Computed values

Compound, Space group, System, Method, Remark, Result, expt.
alpha-Al2O3, R-3c, -2.4% biaxial strain in the (0001) plane, GGA-PBEsol, -, electron band mass 0.39 m0, -
Pb2CdBr6, P3m1, -, DFT-LDA, -, c13 14.42 GPa; c33 25.89 GPa; c44 8.34 GPa, -
ZrWS3Se, P3m1, -, rev-vdW-DF2, -, E_f -1.08 eV per atom, -
Sr3Ti3In2C2, P-4m2, on the lattice of Sr3Hf3In2C2, r²SCAN, -, average nearest-neighbor distance ⟨d_NN⟩ 2.534 angstrom; Ti-site bond length averaged over the 2 nearest neighbours 2.283 angstrom, -
NaFeMnO4, Imma, +1.5% uniaxial strain along [001], GGA-PBE, -, lattice constant a 5.910 angstrom; unit cell dimension b 6.062 angstrom; lattice constant c 8.911 angstrom; ρ 4.115 g/cm3; average nearest-neighbor distance ⟨d_NN⟩ 1.979 angstrom; smallest first-neighbour distance of sodium 2.156 angstrom, -
CSi7, P-4m2, -, GGA-PBEsol, -, c33 182.9 GPa; c44 79.85 GPa; isotropic Poisson ratio (VRH) 0.247; empirical Vickers hardness estimate 9.906 GPa; longitudinal acoustic velocity (polycrystalline average) 8.839 km s⁻¹; aggregate shear-wave velocity V_S 5.121 km s⁻¹, -
SiTeBr2, C2/m, -, DFT-LDA, doubtful: it includes the strain energy of another functional's geometry, E_f -0.25 eV per atom, -
vacancy-ordered double perovskite Cs2TeCl6, -, -, r²SCAN, without LO-TO splitting, highest phonon wavenumber at q = 0 (without LO–TO splitting) 280 cm-1, "highest zone-centre phonon 286 cm⁻¹ (powder, Raman)"
HfSi5N8, Pm, -, MACE-MPA-0 (machine-learned potential), -, lowest Γ-point phonon frequency excluding acoustic modes (imaginary reported as negative) 74.30 cm-1, -
ZnP2O6, Cc, +2% uniaxial strain along [100], GGA-PBEsol, -, distance from O to its farthest first-shell neighbor 1.617 angstrom; avg. transverse strain ε_T -0.459 %, -
CsInO2, P6_3/mmc, at 8 GPa, GW (G0W0@PBE), -, calculated lowest direct band-gap energy E_dir 3.793 eV, -
SrFe2HfO6, P4/mmm, -, TPSS, doubtful: it includes the strain energy of another functional's geometry, E_f -2.00 eV per atom, -